Simulation summary

ordered Sn0.4Ge0.2Si0.4 (Imm2)
functional: LAK
volume: 27.3 A^3/atom

Na4SnS4 (P-421c), +2% uniaxial strain along [110], other dimensions held
functional: LDA
electron effective mass: 0.28 m_e

ordered In0.5Al0.5P0.5As0.5 (R3m), -0.5% biaxial strain in the (0001) plane
functional: GGA-PBEsol
volume: 23.9 A^3/atom

ordered Ga1.5Al0.5O3 (R-3)
functional: revPBE
remark: doubtful: it includes the strain energy of another functional's geometry
E_f: -1.91 eV atom⁻¹

ReMoO6 (P4mm)
functional: GGA-PBE
density of electronic states g(E) within roughly 0.2 eV on either side of the Fermi level: 0.167 states/eV per atom

PbZrO2Se (P4/mmm)
functional: GGA-PBEsol
remark: doubtful
average high-frequency dielectric constant: 11.84
static refractive index n(0) averaged over directions: 3.441

Fe6GaSb (P-6m2), spins ferromagnetic
functional: GGA-PBE
density of electronic states g(E) within roughly 0.2 eV on either side of the Fermi level: 0.668 states/eV per atom
spin polarization near the Fermi level: -16.09 %
max. atomic spin moment ms: 2.361 Bohr magnetons

MoSSe (Cm), +1.5% biaxial strain in the (100) plane
functional: vdW-DF2
electron effective mass: 0.71 m_e

antiperovskite Co3InN, no spin
functional: GGA-PBEsol
a-axis lattice constant: 3.777 angstrom
crystallographic density Dx: 9.416 g/cm3
mean distance to the closest neighbouring atom: 2.045 angstrom
expt.: Co3InN (Pm-3m): a = 3.854 Å (powder diffraction)

ZrTi5N6 (C2/m)
functional: PBE+SOC
calculated band gap: 0.00 eV

MnZnS2 (Cm), +1% biaxial strain in the (001) plane
functional: PET-OMat-S (machine-learned potential)
volume: 21.4 A^3/atom

ordered W0.5Mo0.5Se2, 2D sheet, +1.5% uniaxial strain in its plane, at right angles to a shortest lattice vector
functional: GGA-PBEsol
conduction band minimum below the vacuum level: 3.76 eV

βII-Li3VO4, +1.5% biaxial strain in the (001) plane, other dimensions held
functional: GGA-PBEsol
ε(0): 7.1
expt.: unstrained Li3VO4 (Pmn21): static permittivity = 6.65 (powder, microwave dielectric measurement)

SrTiO3 (Pm-3m), on the lattice of SrHfO3
functional: GGA-PBE
Poisson's ratio (Hill): 0.169
longitudinal sound velocity vl (polycrystalline): 6.251 km/s
polycrystalline shear wave velocity: 3.944 km/s
Debye temperature (elastic): 531.5 K
expt.: unstrained SrTiO3 (perovskite structure, Pm-3m): longitudinal speed of sound = 8.03 km/s (polycrystal); unstrained SrTiO3 (perovskite, Pm-3m): Poisson's ratio = 0.226 (298 K, Hill average of single-crystal elastic constants, ultrasonic pulse); unstrained SrTiO3 (perovskite, cubic, Pm-3m): transverse speed of sound = 4.778 km/s (298 K, Hill average of single-crystal constants, ultrasonic pulse), Debye temperature = 689.6 K (298 K, from elastic constants, Hill average of single-crystal constants, ultrasonic pulse)

alpha-PbO2-type GeO2 (Pbcn)
functional: PET-OMat-S (machine-learned potential)
bulk elastic modulus: 214 GPa
expt.: bulk modulus = 256 GPa (powder, diamond-anvil X-ray diffraction)

CrPtS4 (P2/m), +2% biaxial strain in the (100) plane
functional: HSE06
magnetic moment per atom: 0.46 μB/atom

Fe3Pt2Ni3 (P4mm)
functional: rev-vdW-DF2
density of electronic states g(E) within roughly 0.2 eV on either side of the Fermi level: 0.909 states/eV per atom
spin polarization near the Fermi level: -45.98 %
max. atomic spin moment ms: 2.850 Bohr magnetons

Ta2O5 (Cmmm), started as Cmmm
functional: GW (G0W0 from PBE)
calculated band gap: 3.41 eV
expt.: Ta2O5 (phase not stated): band gap = 4.0 eV (n-type)

ordered TiTe1.5S0.5, 2D sheet
functional: WC
electron work function: 5.08 eV

LaIn3 (Pm-3m)
functional: r²SCAN
volume: 27.1 A^3/atom

MgSnSiO5 (Amm2), +2.4% uniaxial strain along [001], other dimensions held
functional: r²SCAN
strain energy Es: 6.337 meV per atom
tension-positive uniaxial stress: 7.476 GPa

Bi2TaPO8 (Cm)
functional: MACE-MPA-0 (machine-learned potential)
lowest zone-center optical phonon frequency (negative if imaginary): -480.8 cm⁻¹

rock-salt LuBi
functional: MACE-MPA-0 (machine-learned potential)
volume: 29.9 A^3/atom

cubic CdTe, +2.4% biaxial strain in the (001) plane
functional: bond-order (force field)
lowest zone-center optical phonon frequency (negative if imaginary): 178.4 cm⁻¹

In3TeSeS (Cm)
functional: r2SCAN+D3(BJ)
calculated band gap: 0.91 eV

GeSiS2Se2 (C2)
functional: GW (G0W0 from PBEsol)
calculated band gap: 2.75 eV

MgLaLuO4 (I4mm)
functional: GGA-PBEsol
a-axis lattice constant: 3.799 angstrom
cell parameter along the c axis: 11.92 angstrom
crystallographic density Dx: 7.762 g/cm3
mean distance to the closest neighbouring atom: 2.036 angstrom

Pd4Se (P-42_1c), +1.5% uniaxial strain along [001], other dimensions held
functional: r²SCAN
mean distance to the closest neighbouring atom: 2.475 angstrom
minimum first-shell distance around Pd: 2.475 angstrom
longest Pd–neighbour distance in the first coordination sphere: 3.135 angstrom

InSbAl2N4 (Pm)
functional: GGA-PBEsol
average of the 4 shortest interatomic distances from the Sb site: 2.197 angstrom

SrSbP (P4/nmm), +1.6% biaxial strain in the (001) plane
functional: PET-MAD-S 1.6 (machine-learned potential)
strain energy Es: 5.647 meV per atom
average in-plane stress (tensile positive): 1.897 GPa

Th2Al (I4/mcm)
functional: GGA-PBEsol
bulk elastic modulus: 73 GPa

W3Ag (P2/m), +1% biaxial strain in the (001) plane
functional: MACE-MPA-0 (machine-learned potential)
strain energy Es: 3.490 meV per atom
average in-plane stress (tensile positive): 3.396 GPa